As measured, undoped AgNCO (Cmcm) has an optical gap of 4.0 eV (optical). According to HSE06+D3(BJ), Cr substituting for Ag in AgNCO [Cmcm] (25% Cr) (remark: doubtful: the moment doesn't fit the electron count, so bands are partly filled on this k-mesh) has a theoretical widest gap in the density of states around E_F of 1.439 eV, a theoretical energy gap between occupied and unoccupied states of 0.000 eV, a total magnetic moment per cell of 3.833 μB and a maximum local spin moment of 3.346 μB.

At the vdW-DF3-opt2 level, Bi3ScSb2Te9 [P3m1] shows a theoretical widest gap in the density of states around E_F of 0.397 eV and a theoretical energy gap between occupied and unoccupied states of 0.397 eV.

According to HLE17, CaCsSbBr6 [P312] has a theoretical widest gap in the density of states around E_F of 3.558 eV and a theoretical energy gap between occupied and unoccupied states of 3.558 eV.

According to HSEsol, ordered Ga0.375Al0.625N [Pm] has a theoretical widest gap in the density of states around E_F of 4.568 eV and a theoretical energy gap between occupied and unoccupied states of 4.568 eV.

According to WC, Te substituting for Br in Li4CuNBr2 [Immm] (1 in 10) has a theoretical widest gap in the density of states around E_F of 1.237 eV and a theoretical energy gap between occupied and unoccupied states of 0.000 eV.

At the AM05 level, a Cl-on-C substitution (Cl_C) in dimagnesium carbide [Fm-3m] (1 in every 16 substituted) shows a theoretical widest gap in the density of states around E_F of 0.395 eV and a theoretical energy gap between occupied and unoccupied states of 0.000 eV.

According to HSE06 hybrid DFT, MnNaRb2H6 [P-3m1] (remark: doubtful) has a theoretical widest gap in the density of states around E_F of 2.525 eV.

According to DD-RSH-CAM, In substituting for Pb in MgPbF6 [R-3] (1 in 4) (remark: doubtful: the run may have ended in a false, metastable or unconverged electronic or spin state) has a theoretical widest gap in the density of states around E_F of 6.524 eV, a theoretical energy gap between occupied and unoccupied states of 0.000 eV and a maximum local spin moment of 0.179 μB.

According to HSE06 hybrid DFT, Bi substituting for Ge (site 1 of 2) in Ag4CdGe2S7 [Cc] (1 in 4) has a theoretical widest gap in the density of states around E_F of 1.596 eV and a theoretical energy gap between occupied and unoccupied states of 0.000 eV.

According to DD-r²SCANH, a neutral vacancy on the Se sublattice (V_Se) (site 2 of 2) in ZnBeSe2 [Pmc2_1] (supercell of 32 atoms) has a theoretical widest gap in the density of states around E_F of 3.300 eV and a theoretical energy gap between occupied and unoccupied states of 3.300 eV.

Experiment gives undoped GeO2 (rutile, P42/mnm) a band gap of 4.68 eV (10 K, optical absorption). At the HSE06 hybrid DFT level, a W-on-Ge substitution (W_Ge) in alpha-cristobalite germania [P4_12_12] (1 in every 8 substituted) shows a theoretical widest gap in the density of states around E_F of 3.655 eV, a theoretical energy gap between occupied and unoccupied states of 1.286 eV, a total magnetic moment per cell of 2 μB and a maximum local spin moment of 1.491 μB.

According to RS-DDH, a neutral Sr-on-Ba antisite in Ba2SrV2O8 [R-3m] (26-atom cell) has a theoretical widest gap in the density of states around E_F of 6.133 eV and a theoretical energy gap between occupied and unoccupied states of 6.133 eV.

According to WC, Sb substituting for Se (site 1 of 4) in Zn3Ga2Se6 [R3] (1 in 18) has a theoretical widest gap in the density of states around E_F of 0.626 eV and a theoretical energy gap between occupied and unoccupied states of 0.000 eV.

According to HLE16, a neutral Te-on-S antisite (Te_S) in Hf3S2Se2Te2 [C2] (supercell of 27 atoms) has a theoretical widest gap in the density of states around E_F of 0.461 eV and a theoretical energy gap between occupied and unoccupied states of 0.461 eV.

According to HSE06 hybrid DFT, a neutral vacancy on the In sublattice (V_In) (site 2 of 2) in In2MnGeO6 [R3] (supercell of 40 atoms) has a theoretical widest gap in the density of states around E_F of 2.286 eV, a theoretical energy gap between occupied and unoccupied states of 2.286 eV, a total magnetic moment per cell of 17 μB and a maximum local spin moment of 4.372 μB.

According to r2SCAN meta-GGA, TlYSeTe [R3m] has a theoretical widest gap in the density of states around E_F of 1.209 eV and a theoretical energy gap between occupied and unoccupied states of 1.209 eV.